Simulation summary

compound, space group, case, experiment, functional, remark, computed E_gap [eV]
Zr₃Co₄Ge₄, #71, -, -, SG4, -, 0.00
SrAgO₂, #123, -, -, AM05, -, 0.00
ordered W₀.₆Mo₀.₄S₁.₄Se₀.₆, #8, -, -, HISS+SOC, -, 1.47
ScNbPd₆, #123, -, -, MS1, -, 0.00
SrZnCl₄, #88, "(001) facet, 14.3 Å thick film", -, SG4, -, 4.37
Rb₂AuCuTe₂, -, "(100)-cut slab, approximately 8 Å thick, indexed in the unit cell of the ordered structure", -, HISS, -, 2.41
SrCu₂Se₂, #164, "(112̄0) facet, 4.1 Å thick film", -, WC, -, 1.14
SrCa₅Se₆, #189, -, -, r²SCAN0, -, 3.54
BiVO₄, #5, "(100) facet, 6.3 Å thick film", -, AM05, -, 3.07
Na2CO3, P63/mmc, -, -, PBEsol, -, 3.20
MnNiN₂, #122, "(110) facet, 7.5 Å thick film", -, HSEsol, -, 0.00
LuCuAs₂, #129, "(100) facet, 3.8 Å thick film", -, HSE06, doubtful, 0.29
ordered In₀.₅Al₁.₅NP, #156, "(112̄0) facet, 8.8 Å thick film", -, r2SCAN, -, 0.79
In2Sb4Se4Te5, Cm, "sheet, 1 layer", -, r²SCAN+D3(BJ)-ATM, -, 0.58
Pd₂ZnIn₂, -, "(100)-cut slab, about 10 Å thick, orientation given in the ordered crystal's axes, with tin in place of the outermost indium", -, HSE06, -, 0.00
anatase TiO₂, -, -, "band gap = 3.2 eV (anatase, bulk)", PBEsol, -, 2.11
AgAlS₂, #33, -, "AgAlS2 (I-42d): band gap = 3.13 eV (single crystal, room-temperature gap)", GW (G₀W₀@PBE), -, 3.16
TaSiTe, #129, "2D sheet, 1-layer slab", -, r²SCAN+rVV10, -, 0.00
MgTe, Cmc21, -, MgTe (F-43m): band gap = 3.6 eV, evGW@r²SCAN, -, 4.28
LaY₂AlO₆, #146, -, -, r²SCAN0, -, 7.14
Ba₃SnCl₂, #71, "(001) facet, 13.7 Å thick film", -, HSE06, -, 0.49
Ti4CrN5, I4/mmm, -, -, HISS, not the ground state, 0.00
CsCl₂, #12, "(010) facet, 7.1 Å thick film", -, HSE03, -, 2.07
Zr₂CuZn₆, -, "(0001)-cut slab, about 11 Å thick, orientation given in the ordered crystal's axes, with magnesium in place of the outermost zinc", -, N12, -, 0.00